Simulation summary

| formula | symmetry | system | functional | result | measured |
|---|---|---|---|---|---|
| KMgInSb₂ | I4̄m2, tetragonal | - | a fit to the RPA's screening (on r²SCAN's bands) | inverse screening length 1.10 Å⁻¹ | - |
| Rb₂WCl₆ | I4/mmm, tetragonal | - | r²SCAN+U+rVV10 | theoretical minimum vertical gap between the valence and conduction bands 1.76 eV | - |
| Ba2ScRuO6 | Fm-3m | - | hybrid DFT (HSE06) | net magnetization 0.00 μB/atom | - |
| LiCaP | Pnma, orthorhombic | - | DFT (PBE) | net magnetization 0.00 μB/atom | - |
| SF₄ | Fdd2, orthorhombic | - | r²SCAN+D4 | ΔH_f -1.75 eV atom⁻¹ | - |
| La₃NS₃ | Pnma, orthorhombic | gap: G0W0, wavelength: 589, thickness: 500 | G0W0 from r²SCAN | theoretical G0W0 band gap used for the scissor correction of the spectrum 2.36 eV | - |
| Na₆P₄O₁₀·4H₂O | P1̄, triclinic | - | DFT (r2SCAN) | density 2.29 g/cc; E_compound − E_competing phases 72 meV atom⁻¹; E_coh 4.22 eV atom⁻¹ | - |
| Ga₇Te₈I₅ | Pm, monoclinic | - | DFT (r2SCAN) | net magnetization 0.00 μB/atom | - |
| BaEuSi4 | I-4m2 | - | DFT (r2SCAN) | largest atomic magnetic moment 6.77 μ_B; saturation magnetisation μ_0M_s 0.00 T; absolute DOS spin polarization at E_F 0.0 %; min(E_non-FM) − E_FM -9.5 meV per magnetic atom | - |
| Sn₂P₂S₆ | C2/m, monoclinic | - | r²SCAN+rVV10 | atomic volume 25.0 Å3/atom | Sn2P2S6 (P21/c): volume 22.66 Å³/atom (diffraction) |
| Rb₂K₂Al₃F₁₃ | P2/m, monoclinic | - | r²SCAN+rVV10 | net magnetization 0.00 μB/atom | - |
| 2H-NbSe₂ | - | - | vdW-DF-cx | atomic volume 21.6 Å3/atom | volume 21.44 Å³/atom (diffraction) |
| NaLiPbO₃ | C2/c, monoclinic | - | hybrid DFT (HSE06) | theoretical minimum vertical gap between the valence and conduction bands 1.97 eV | - |
| Tl₂CoF₄ | C2/m, monoclinic | - | r²SCAN+U | density 7.70 g/cc; E_compound − E_competing phases -2 meV atom⁻¹ | - |
| Fe₂MnAl | Fm3̄m, cubic | - | DFT (r2SCAN) | atomic volume 12.4 Å3/atom | - |
| BaRhSi | P2₁3, cubic | - | r²SCAN+rVV10 | net magnetization 0.00 μB/atom | - |